Simulation summary

compound & symmetry & system & method & remark & result & experiment \\
\hline
GeSi$_5$Sn$_2$ & No. 156 & - & DFT (r2SCAN) & without LO-TO splitting & highest phonon wavenumber at q = 0 (without LO–TO splitting) 459 1/cm & - \\
purple plague (Al$_2$Au) & - & -1% equibiaxial strain in (111) & HSEsol+SOC & - & volume 17.6 A^3/atom & unstrained Al2Au (Fm-3m): volume = 18.00 Å³/atom (diffraction) \\
Ga4Al2N4SbP & Cm & - & DFT (PBEsol) & - & polycrystalline P-wave velocity 6.130 km s⁻¹; transverse sound velocity v$_t$ of the polycrystalline aggregate 3.325 km s⁻¹; elastic Debye temperature θ$_D$ 453.1 K & - \\
Nb$_2$O$_8$W & No. 8 & - & r2SCAN0 & - & calculated minimum direct band gap 4.629 eV & - \\
BNb & No. 62 & - & DFT (r2SCAN) & - & average DOS within approximately ±0.2 eV of the Fermi level 0.209 states/eV per atom; Voigt–Reuss–Hill shear modulus 209.7 GPa; VRH Young's modulus 500.9 GPa; ν$_H$ 0.195; polycrystalline P-wave velocity 8.566 km s⁻¹; transverse sound velocity v$_t$ of the polycrystalline aggregate 5.275 km s⁻¹ & - \\
InGaAl4As6 & P3m1 & - & evGW@r2SCAN & - & calculated minimum direct band gap 1.674 eV & - \\
F$_3$Li$_2$NaO$_3$W & No. 146 & - & DFT (r2SCAN) & - & ε$_∞$ (isotropic average) 2.615; static refractive index n(0) averaged over directions 1.617; double refraction (n$_e$ − n$_o$) -0.111 & - \\
CoIr$_3$Sb$_4$Te$_4$ & No. 146 & +1.2% equibiaxial strain in (0001) & DFT (r2SCAN) & - & volume 22.2 A^3/atom & - \\
Cl$_6$Cu$_3$K$_2$Rb & No. 12 & - & PET-MAD-S 1.6 (machine-learned potential) & - & ω$_{max}$(Γ) of the simulation cell 421.2 1/cm & - \\
BeCd$_2$Te$_3$ & No. 156 & +2.4% (0001) biaxial strain, out-of-plane dimension fixed & DFT (PBEsol) & without LO-TO splitting & highest phonon wavenumber at q = 0 (without LO–TO splitting) 460 1/cm & - \\
PtS$_3$TeZr & No. 156 & - & DFT (r2SCAN) & doubtful: it includes the strain energy of another functional's geometry & ΔE$_f$ -1.10 eV/atom & - \\
KO$_3$ & No. 4 & - & DFT (PBEsol) & doubtful: differences from other cells or methods may come from unequal k-meshes, smearings or other settings; without LO-TO splitting & highest phonon wavenumber at q = 0 (without LO–TO splitting) 1068 1/cm & - \\